Task: estimate the DFT-r2SCAN result for Sr4Pd2Au [R-3m].
Answer: volume 30.3 Å³/atom

Task: estimate the r2SCAN+SOC result for Ti3Sn [Pm-3m] ((001) plane strained biaxially by +0.8%).
Answer: volume 18.0 Å³/atom

Q: What does DFT (LDA) give for K2S5 [C2/m]?
A: The volume is 22.5 Å³/atom.
In the lab, K2S5 (P212121) shows a volume of 26.66 Å³/atom (diffraction).

Q: What does DFT-HSE06 give for MgGaAlS3Se [Cc]?
A: The volume is 23.1 Å³/atom.

Q: What does r2SCAN+D3(BJ) give for Ga2NP [Pmma] (remark: doubtful: the cells may differ in a second way, such as a distortion that only some of them made, so their differences needn't come from the stated change)?
A: The volume is 15.6 Å³/atom.

Q: What does DFT-PBEsol give for NbCuNi [Pma2]?
A: The volume is 12.9 Å³/atom.

Task: estimate the r2SCAN+D3(BJ) result for C12H8N2Te4 [P-1] (+2% biaxial strain in the (001) plane).
Answer: volume 13.2 Å³/atom

Q: What does DFT-r2SCAN give for MgV2O6 [P-31m]?
A: The volume is 10.1 Å³/atom.
Experimentally, MgV2O6 (C2/m) has a volume of 11.28 Å³/atom (diffraction).

Task: estimate the DFT-PBEsol result for Ti4IrNi3 [R-3m].
Answer: volume 13.5 Å³/atom

Task: estimate the DFT-r2SCAN result for IrIn2 [Fddd] ((001) plane strained biaxially by +3%).
Answer: volume 20.7 Å³/atom

Q: What does EAM (force field) give for Fe3Ni [Immm] (P = 4 GPa)?
A: The volume is 11.0 Å³/atom.

Task: estimate the DFT-HSE06 result for Ba3As2O8 [R-3m].
Answer: volume 15.9 Å³/atom
In experiments on Ba3As2O8 (R-3m), the volume is 15.63 Å³/atom (diffraction).

Task: estimate the MACE-MPA-0 (machine-learned potential) result for Ti3In [P4/mmm] (remark: doubtful: it relaxed to a cell whose proportions differ from the given one's by over 8%).
Answer: volume 18.3 Å³/atom

Q: What does DFT-PBEsol give for Ag2AuGa4 [C2/m]?
A: The volume is 17.7 Å³/atom.

Task: estimate the DFT-PBEsol result for ordered Cd0.875Zn0.125Se0.125Te0.875 [R3m] ((0001) plane strained biaxially by +1%).
Answer: volume 33.1 Å³/atom

Task: estimate the PET-OMAD-S (machine-learned potential) result for YAu2Zn5 [Immm] ((001) plane strained biaxially by -1.5%).
Answer: volume 17.0 Å³/atom

Task: estimate the DFT-r2SCAN result for InAs [Cmcm].
Answer: volume 23.7 Å³/atom
In experiments on InAs (F-43m), the volume is 27.79 Å³/atom (diffraction).

Task: estimate the DFT-PBEsol result for Y2Nb2CSi2 [C2/m].
Answer: volume 18.2 Å³/atom

Task: estimate the PET-OMat-S+D3(BJ) (machine-learned potential) result for Al6Se5S [P3m1] (P = 0.5 GPa).
Answer: volume 23.5 Å³/atom

Q: What does PET-OMAD-S+D3(BJ) (machine-learned potential) give for hexagonal perovskite BaNiO3 ((11-20) plane strained biaxially by -2%)?
A: The volume is 12.3 Å³/atom.
In the lab, unstrained BaNiO3 (P63/mmc) shows a volume of 13.20 Å³/atom (diffraction).

Task: estimate the DFT-PBEsol result for Rh5PtAl6 [Cmmm].
Answer: volume 13.3 Å³/atom

Task: estimate the r2SCAN+D3(BJ) result for Hf2Sn3S2Se8 [P3m1].
Answer: volume 25.2 Å³/atom

Q: What does r2SCAN+D3(BJ) give for Sc2H2FBr3 [P3m1]?
A: The volume is 16.8 Å³/atom.

Task: estimate the PET-OMat-S (machine-learned potential) result for spinel CuCr2Se4 (uniaxial strain ε = -2.25% along [111]).
Answer: volume 19.9 Å³/atom
When unstrained CuCr2Se4 (Fd-3m) is measured, the volume is 19.72 Å³/atom (293 K, diffraction).

Q: What does DFT-HSE06 give for ordered Cs0.25Rb0.25K0.5CaP [I4mm]?
A: The volume is 32.8 Å³/atom.

Q: What does DFT-PBEsol give for SrFeBi2O6 [R3] (spins parallel)?
A: The volume is 14.5 Å³/atom.

Task: estimate the SevenNet-l3i5 (machine-learned potential) result for ZrPd2Cu [I4/mmm].
Answer: volume 16.0 Å³/atom

Q: What does DFT-PBEsol give for Cu3In2Sn3 [R-3m]?
A: The volume is 20.1 Å³/atom.

Q: What does r2SCAN+rVV10 give for WPt2Co [Cmcm] (P = 2 GPa) (remark: doubtful)?
A: The volume is 14.0 Å³/atom.

Q: What does PET-MAD-S 1.6 (machine-learned potential) give for ZrNb2C2 [Immm]?
A: The volume is 14.1 Å³/atom.

Q: What does DFT-r2SCAN give for Cd2Sn2SiO8 [C2/m]?
A: The volume is 12.9 Å³/atom.

Task: estimate the DFT-r2SCAN result for SrLa2Te2F4 [I4/mmm].
Answer: volume 21.2 Å³/atom